DFT results

At the r2SCAN meta-GGA level, Hf3RhAu2Al3 (P-62m) shows an unscreened free-carrier plasma energy ħω_p of 3.05 eV, a smallest principal Drude plasma energy ħω_p of 2.34 eV, a ħω of the lowest plasmon of 15.91 eV, a solar absorptance at zero transmittance of 47 %, a T_vis of a 10 nm film of 28 % and a width of the energy range where the principal components of Re ε differ in sign of 0.00 eV.

At the r2SCAN meta-GGA level, CrPt5Sb (P4/mmm) shows a C_abs/V of a small sphere in water (400–700 nm) of 11 μm²/μm³ and a C_abs/V of a small sphere in water (700–1350 nm) of 3.8 μm²/μm³.

According to r2SCAN+rVV10 shifted to the HSE06 gap, AgScUSe4 (Imma, No. 74) has a refractive index along the a axis at 589 nm of 2.73, a refractive index nb at 589 nm of 3.32 and a refractive index n in the crystallographic c direction at λ = 589 nm of 2.94.

According to r2SCAN meta-GGA, Sc6Co5Pd (Cmmm, No. 65) has a bulk resistivity times mean free path along the axis where the product is largest of 16.3 ×10⁻¹⁶ Ω m² and a transport spin polarization of 62 %.

According to r2SCAN meta-GGA, Sc3RhPt2Ga3 (P-62m, No. 189) has a plasma energy ħω_p of 3.27 eV, a root-mean-square Fermi velocity of 3.18 ×10⁵ m/s, a ρ0λ product of 17.1 ×10⁻¹⁶ Ω m², a smallest intraband plasma frequency of 3.27 eV, a largest principal plasma frequency of 3.28 eV and a best-axis ρλ of 14.5 ×10⁻¹⁶ Ω m².

At the r2SCAN+rVV10 shifted to the HSE06 gap level, PtO2 (Cmce, No. 64) shows a refractive index along the a axis at 589 nm of 2.99, a refractive index nb at 589 nm of 2.93 and a refractive index n in the crystallographic c direction at λ = 589 nm of 2.25.

According to r2SCAN+rVV10, Y8SnBi3Te4 (R-3m, No. 166) has an electronic density of states at the Fermi level N(EF) of 0.36 per eV per atom.

According to r2SCAN+U, SrAmHfTiO6 (F-43m, No. 216) has an O quadrupolar coupling magnitude of 0.505 MHz and a highest pure quadrupole resonance frequency of oxygen of 0.149 MHz.

According to r2SCAN meta-GGA, Hf3C2N (P-3m1, No. 164) has an Im ε_inter at ħω = 3 eV of 6.7 and an Im ε_inter at ħω = 5 eV of 8.0.

According to r2SCAN meta-GGA, Y2MgPdO6 (R-3) has an atomic volume of 11.5 Å3/atom.

According to r2SCAN+rVV10, C3H5N9 (P-1, No. 2) has an atomic volume of 9.4 Å3/atom. As measured, C3H5N9 (P-1) has a volume of 9.92 Å³/atom (150 K, diffraction).

At the r2SCAN meta-GGA level, Ca3PtCu (Pmmn) shows a mean Bader basin volume V_Bader of Ca of 16.5 Å3, a mean Bader basin volume V_Bader of Pt of 41.9 Å3 and a mean Bader basin volume V_Bader of Cu of 37.1 Å3.